DFT results

Calculations on ZrHfSiGeO8 (I-4m2) with SevenNet-0 (machine-learned potential) yield a mean atomic volume of 11.6 Å^3/atom. With Stillinger-Weber (force field), we obtain for HgCdSeTe (R3m) (+1% biaxial strain in the (0001) plane) a strain energy of 1.601 meV per atom and an average in-plane stress (σ_xx + σ_yy)/2 (tensile > 0) of 0.827 GPa. With DFT-PBE, we obtain for Al10Cu4Ru (R-3m) (+2.4% biaxial strain in the (0001) plane, other dimensions held) a N(E) within ~0.4 eV of E_F of 0.350 states/eV per atom. Calculations on a sheet of BiSb3Se3Te3 (+3% uniaxial strain in its plane, at right angles to a shortest lattice vector, other dimensions held) with DFT (r2SCAN) (remark: doubtful) yield a valence band maximum below the vacuum level of 5.68 eV. Calculations on TaNb2Ru3 (P4/mmm) (-1.2% biaxial strain in the (100) plane) with DFT-PBE yield a N(E) within ~0.2 eV of E_F of 1.029 states/eV per atom, a strain energy of 4.935 meV per atom and an average in-plane stress (σ_xx + σ_yy)/2 (tensile > 0) of -3.867 GPa. With DFT-PBE, we obtain for Mn2SO4 (P2/c) a density of 2.954 g/cc, a mean distance to the closest neighbouring atom of 1.686 Å, a cell length a of 5.843 Å, a b lattice parameter of 4.653 Å, a lattice parameter c of 8.552 Å and a conventional unit cell angle β of 95.27 °. Calculations on AlSb (Cmcm) with DFT-PBE yield a N(E) within ~0.2 eV of E_F of 0.421 states/eV per atom. As measured, GaN (hexagonal, P63mc) has an electronic permittivity of 5.35 (298 K). Calculations on GaN (R-3m) with DFT-PBE (remark: doubtful) yield an average electronic part of the relative permittivity of 8.551. With DFT-PBE, we obtain for μ-Nb6Fe7 (R-3m) a N(E) within ~0.4 eV of E_F of 1.183 states/eV per atom, a near-E_F spin polarization of -6.04 % and a largest on-site spin moment of 1.413 μ_B. Experimentally, Mn3O4 (I41/amd) has a saturation moment per atom of 0.264 μB (body-centred tetragonal, 0 K). With DFT-PBEsol, we obtain for Mn3O4 (I41/amd) (remark: not the ground state) a net magnetization of 1.84 μ_B/atom. Experimentally, unstrained La2O3 (P-3m1) has a band gap of 5.5 eV (optical edge). Calculations on hexagonal La2O3 (P-3m1) (+2% biaxial strain in the (0001) plane) with hybrid DFT (HSE06) yield a calculated electronic band gap of 5.05 eV. Calculations on Fe2Cr2C (P4/mmm) with DFT-PBE (remark: doubtful) yield a formation energy of 0.16 eV per atom. Calculations on VTi3Si4 (Pmmm) (-2.4% uniaxial strain along [100]) with DFT-PBEsol yield a mean atomic volume of 13.7 Å^3/atom. Calculations on Al2Ti4CN (P-3m1) (-1.2% biaxial strain in the (10-10) plane) with revPBE yield a N(E) within ~0.2 eV of E_F of 0.442 states/eV per atom. Calculations on ordered Hf0.25Zr0.75Se2 (P-4m2) with PW91 yield a formation energy of -1.10 eV per atom. Measurements on AlCuTe2 (I-42d) find a band gap of 2.06 eV. Calculations on AlCuTe2 (I-42d) with GLLB-SC yield a calculated direct gap E_g,dir of 2.452 eV. With SCAN, we obtain for SnCa2O4 (Pbam) (remark: doubtful) a direction-averaged hole mass m_h (harmonic mean) of 1.979 m0. Calculations on a nanosheet of Bi6SSe4Te4 with PBEsol0 yield a calculated direct gap E_g,dir of 2.209 eV. Calculations on a nanosheet of CdBr2 with DFT-PBEsol yield an EA of 4.03 eV. Calculations on Ti2SrPbO6 (Fm-3m) with DFT-PBEsol yield a mean atomic volume of 11.9 Å^3/atom. With optB88-vdW, we obtain for MoTi2Hf3N6 (Pm) (-2.4% biaxial strain in the (010) plane) a N(E) within ~0.4 eV of E_F of 0.402 states/eV per atom. Calculations on ordered AlP0.25As0.75 (Amm2) with DFT-PBE (remark: without LO-TO splitting) yield an ω_max(Γ) of 390 cm^-1. With DFT-PBEsol, we obtain for CdMgSSe (P3m1) (+2.4% uniaxial strain along [11-20]) a direction-averaged hole mass m_h (harmonic mean) of 0.471 m0, a strain energy of 1.900 meV per atom and a tension-positive uniaxial stress of 1.038 GPa. Calculations on CSi5N8 (R-3m) with MACE-MPA-0 (machine-learned potential) yield a C44 of 137.9 GPa.